First-principles data

RuTl2 in Fddd
functional: PBEsol
lowest zone-center optical phonon frequency (negative if imaginary): -49.31 cm^-1

AlB2-type zirconium diboride
functional: r2SCAN
lowest zone-center optical phonon frequency (negative if imaginary): 454.4 cm^-1
phonon-limited in-plane resistivity ρab at 300 K: 4.856 μΩ cm
ρph(300 K) along c: 5.931 μΩ cm
electron-phonon coupling strength λ: 0.127
average distance an electron travels between collisions at 300 K: 47.66 nm
experimental value: resistivity = 10 μΩ cm (AlB2-type hexagonal, ceramic, 300 K, four-probe ac resistivity)